In the lab, Sn (Fd-3m) shows a volume of 34.19 Å³/atom (diffraction). DFT (r2SCAN) gives gray tin (Sn) a volume of 35.3 Å³/atom. DFT (PBE) gives Ge3C (space group P63mc) a volume of 17.7 Å³/atom. DFT (PBEsol) gives Zr2Mo2C3Si (space group P63mc) a volume of 12.6 Å³/atom. DFT-LDA predicts that ordered Cd0.75Zn0.25S (space group P3m1) has a volume of 22.4 Å³/atom. Experimentally, C (Fd-3m) has a volume of 5.67 Å³/atom (diffraction). LAK gives C (space group Ia-3) a volume of 5.7 Å³/atom. vdW-DF2 predicts that ordered KCl0.5Br0.5 (space group R-3m) (biaxially strained by -3% in the (0001) plane) has a volume of 33.9 Å³/atom. MACE-MPA-0 (machine-learned potential) gives ordered Hf0.25Ti0.75Si (space group P21/m) (P21/m configuration, 40% heteroatomic pairs) a volume of 15.4 Å³/atom. PET-OMat-S (machine-learned potential) predicts that Co3Cu2 (space group P3m1) has a volume of 11.2 Å³/atom. WC gives antiperovskite Ti3AlN a volume of 13.7 Å³/atom. DFT-LDA predicts that ordered Cd0.5Hg0.5Te (space group P-6m2) (P = 1 GPa) has a volume of 31.9 Å³/atom. DFT (PBE) gives Mg4Zn3O7 (space group Imm2) (biaxially strained by +1% in the (010) plane) a volume of 10.0 Å³/atom. MACE-MPA-0 (machine-learned potential) predicts that MgZnSiO4 (space group Imma) has a volume of 9.9 Å³/atom. DFT (PBE) gives vacancy-ordered double perovskite Cs2PdCl6 a volume of 32.6 Å³/atom. DFT (PBEsol) predicts that Ag2InSn (space group P3m1) has a volume of 20.9 Å³/atom. DFT-LDA gives GeSi6 (space group R3m) (biaxially strained by -1% in the (0001) plane) a volume of 19.9 Å³/atom. Measurements on BAs (F-43m) find a volume of 13.63 Å³/atom (diffraction). PBE+D3 predicts that zinc-blende BAs has a volume of 13.7 Å³/atom. In the lab, TaPbSe2 (P-6m2) shows a volume of 23.96 Å³/atom (diffraction). SevenNet-0 (machine-learned potential) predicts that TaPbSe2 (space group P-6m2) has a volume of 24.9 Å³/atom. DFT (PBEsol) predicts that Mg4SnZnO6 (space group P2/m) has a volume of 10.6 Å³/atom. MACE-MPA-0 (machine-learned potential) predicts that Ag2LiScCl6 (space group Fm-3m) (P = 1.5 GPa) has a volume of 22.6 Å³/atom. Experiment gives unstrained GaN (P63mc) a volume of 11.52 Å³/atom (diffraction). Stillinger-Weber (force field) gives wurtzite GaN (space group P63mc) (+1.2% uniaxial strain along [1-100]) a volume of 11.5 Å³/atom. Experiment gives unstrained CsAu (Pm-3m) a volume of 38.60 Å³/atom (293 K, diffraction). PBE+D4 predicts that CsCl-type CsAu (+1.2% uniaxial deformation along [001]) has a volume of 40.4 Å³/atom. PET-MAD-S 1.6 (machine-learned potential) gives CdSiAs2 (space group R3m) a volume of 25.0 Å³/atom. GFN1-xTB (tight binding) predicts that ordered Ga1.5Al0.5O3 (space group R3) (biaxially strained by -3% in the (0001) plane) has a volume of 9.9 Å³/atom. DFT (PBEsol) predicts that Li2HfMoO6 (space group R3) has a volume of 10.5 Å³/atom.